Computed values

Task: estimate the r2SCAN result for alpha-NiS (space group P63/mmc) (+1.2% biaxial strain in the (0001) plane) (remark: without LO-TO splitting).
Answer: maximum zone-center phonon frequency (no LO-TO splitting) 291 cm^-1
In the lab, unstrained NiS (R3m) shows a highest zone-centre phonon of 370 cm⁻¹ (Raman).

Q: What does PBEsol give for ordered In0.5Al1.5O3 (space group R3, #146) (-2% biaxial strain in the (0001) plane) (remark: without LO-TO splitting)?
A: The maximum zone-center phonon frequency (no LO-TO splitting) is 733 cm^-1.

Task: estimate the PET-OMat-S (machine-learned potential) result for MgAl2O4 (space group Imma) (-1.2% biaxial strain in the (010) plane) (remark: without LO-TO splitting).
Answer: maximum zone-center phonon frequency (no LO-TO splitting) 753 cm^-1
As measured, unstrained MgAl2O4 (cubic spinel, Fd-3m) has a highest zone-centre phonon of 768 cm⁻¹ (single crystal, confocal Raman).

Q: What does PET-MAD-S 1.6 (machine-learned potential) give for zinc-blende GaN (remark: without LO-TO splitting)?
A: The maximum zone-center phonon frequency (no LO-TO splitting) is 550 cm^-1.
Measurements on GaN (F-43m) find a highest zone-centre phonon of 552 cm⁻¹.

Task: estimate the PBE result for GaAl5N6 (space group P31m) (-1% biaxial strain in the (11-20) plane) (remark: without LO-TO splitting).
Answer: maximum zone-center phonon frequency (no LO-TO splitting) 723 cm^-1

Q: What does SevenNet-l3i5 (machine-learned potential) give for CrNb7N8 (space group P-3m1, #164) (remark: without LO-TO splitting)?
A: The maximum zone-center phonon frequency (no LO-TO splitting) is 649 cm^-1.

Task: estimate the SevenNet-l3i5 (machine-learned potential) result for Mo2NbTaP4 (space group P3m1, #156) (remark: without LO-TO splitting).
Answer: maximum zone-center phonon frequency (no LO-TO splitting) 390 cm^-1

Task: estimate the PBEsol result for ordered Zr0.5Ti0.5O2 (space group C2/m, #12) (+1.5% biaxial strain in the (010) plane) (remark: without LO-TO splitting).
Answer: maximum zone-center phonon frequency (no LO-TO splitting) 814 cm^-1
Measurements on unstrained Zr0.5Ti0.5O2 (zirconium titanate, Zr/Ti disordered, Pbcn) find a highest zone-centre phonon of 790 cm⁻¹ (powder, Raman spectroscopy).

Task: estimate the PET-OMat-S (machine-learned potential) result for Ge5C3 (space group P3m1) (remark: without LO-TO splitting).
Answer: maximum zone-center phonon frequency (no LO-TO splitting) 894 cm^-1

Task: estimate the PBE result for LuTaO4 (space group Cmmm) (remark: without LO-TO splitting).
Answer: maximum zone-center phonon frequency (no LO-TO splitting) 794 cm^-1

Q: What does PET-OMat-S (machine-learned potential) give for TlMgSc2 (space group Fm-3m, #225) (remark: without LO-TO splitting)?
A: The maximum zone-center phonon frequency (no LO-TO splitting) is 238 cm^-1.

Task: estimate the PBEsol result for CdS (space group P63mc) (remark: without LO-TO splitting).
Answer: maximum zone-center phonon frequency (no LO-TO splitting) 296 cm^-1
In the lab, CdS (F-43m) shows a highest zone-centre phonon of 246 cm⁻¹ (film, 4.1 nm, 100 K, in situ resonant Raman).

Task: estimate the rigid-ion Morse (force field) result for Ba2SrTi3O9 (space group P-3m1) (remark: without LO-TO splitting).
Answer: maximum zone-center phonon frequency (no LO-TO splitting) 760 cm^-1

Q: What does r2SCAN give for a sheet of VS2 (+1.5% uniaxial strain in its plane, at right angles to a shortest lattice vector) (remark: without LO-TO splitting)?
A: The maximum zone-center phonon frequency (no LO-TO splitting) is 437 cm^-1.

Q: What does PBEsol give for Ga3SbN4 (space group P-43m, #215) (remark: without LO-TO splitting)?
A: The maximum zone-center phonon frequency (no LO-TO splitting) is 550 cm^-1.

Task: estimate the PET-OMat-S (machine-learned potential) result for Ru4HfTaSi4 (space group P4/mmm) (remark: without LO-TO splitting).
Answer: maximum zone-center phonon frequency (no LO-TO splitting) 525 cm^-1